DFT results

Within HSE06, a (010) slab of ordered Ga1.5Al0.5Se0.5Te2.5 (space group Cm) (8.3 Å thick film) is found to have an E_surf of 0.25 J/m^2.
Within HSE06, a thin (111)-oriented layer of ceric oxide (CeO2) (~9 Å thick) is found to have an electron affinity χ of 3.64 eV.
A (10-10) slab of wurtzite cadmium(II) telluride (space group P63mc) (7.9 Å thick film) was studied in r2SCAN+rVV10, where its calculated Eg equals 1.77 eV. Experimentally, CdTe (P63mc) has a band gap of 1.47 eV (film, UV-Vis absorption).
Within PBEsol, neutral H in an interstitial position in ordered WS1.5Se0.5 (space group P3m1) (24-atom host supercell) (remark: doubtful) is found to have a total magnetization of the cell of 0.000 Bohr magnetons and a highest spin moment of any atom of 0.000 Bohr magnetons.
A (11-20) slab of Ti3InS6 (space group R-3) (11.6 Å thick film) was studied in r2SCAN, where its density of states N(E) averaged over approximately EF ± 0.2 eV equals 0.396 states/eV per atom.
Within BEEF-vdW, a (010) slab of orthorhombic cobalt diselenide (space group Pnnm) (14.3 Å thick film) is found to have a calculated Eg of 0.00 eV. Experimentally, bulk CoSe2 (phase not stated) has a band gap of 0 eV (a metal, no gap).
Within r2SCAN, Ga6P5As (space group C2) is found to have a V/N of 20.6 Å³ per atom.
Within r2SCAN, a Mn-on-Ta substitution in Ta2Ni9Al (space group P4/mmm) (1 in every 8 substituted) is found to have an a-axis lattice constant of 3.604 Å, a lattice parameter c of 10.71 Å, a doped-site bond distance d_avg, averaged over the 12 nearest neighbours of 2.550 Å and a ΔV_atom/V_atom of -0.767 %.
Within TM, ScTaCr4 (space group F-43m) is found to have a density of states N(E) averaged over approximately EF ± 0.4 eV of 0.664 states/eV per atom.
A (100) film of Ti2Pd2In (about 11 Å thick (on the ordered crystal's own axes), with Pt for the outermost Pd) was studied in r2SCAN, where its electron spin polarization in an energy window around EF equals 19.15 % and its highest spin moment of any atom equals 1.065 Bohr magnetons.
Within HSE12s, Bi substituting for Ge in GeSi4C4Sn (space group Cm) (1 in 5) is found to have a density of states N(E) averaged over approximately EF ± 0.4 eV of 0.098 states/eV per atom.
Within PBEsol, a (0001) slab of MnCo3 (space group R-3m) (3.9 Å thick film) (remark: doubtful: the cells may be in different spin or electronic states, so their differences needn't come from the stated change) is found to have a highest spin moment of any atom of 3.472 Bohr magnetons.
Within PBEsol, the (100) surface of Pd7GaAs2 (space group I4/mmm) (7.9 Å film) is found to have a vacuum work function of 4.68 eV.
Within r2SCAN, a (11-20) slab of BaCo2F6 (space group P-31m) (10.6 Å thick film) is found to have an IP of 5.27 eV.
TiSTe (space group P2/m) was studied in r2SCAN+D3(BJ), where its average interlayer spacing equals 6.431 Å.
Within HSEsol, a thin (0001)-oriented layer of V4Mo (~9 Å slab cut parallel to the {111} planes of the cubic parent structure) is found to have a vacuum work function of 3.75 eV.
Within r2SCAN+D3(BJ), HfTaS3Se (space group Pm) is found to have a V/N of 21.4 Å³ per atom.
BaIrP (space group Cmce) was studied in r2SCAN, where its enthalpy of formation equals -1.11 eV atom⁻¹.
Within PBEsol+SOC, UCoO4 (space group Imma) is found to have a calculated occupied-unoccupied gap of 0.000 eV.
WPd2Ag (space group P4/mmm) was studied in MACE-MPA-0 (machine-learned potential), where its elastic modulus C44 equals 66.63 GPa and its Poisson's ratio from the Hill-averaged bulk and shear moduli equals 0.326.
An In-on-Si substitution in Cu2SiS3 (space group Cmc21) (1 in every 6 substituted) was studied in HSE06, where its calculated largest gap near EF equals 2.153 eV and its calculated occupied-unoccupied gap equals 0.000 eV. Measurements on undoped Cu2SiS3 (phase not stated) find a band gap of 2.56 eV.
A (11-20) slab of Ru3RhCo3 (space group R3m) (3.9 Å thick film) was studied in PBEsol, where its net spin moment equals 0.64 μB per atom.
A C-on-N substitution in Sc3GeN2 (space group P63/mmc) (1 in every 12 substituted) was studied in MACE-MPA-0 (machine-learned potential), where its substitution energy E_sub equals 2.49 eV.
A two-dimensional structure of ordered HfPtS1.5Se2.5 (space group Cm) (1L nanosheet) was studied in sX-LDA, where its calculated min. direct gap equals 1.148 eV.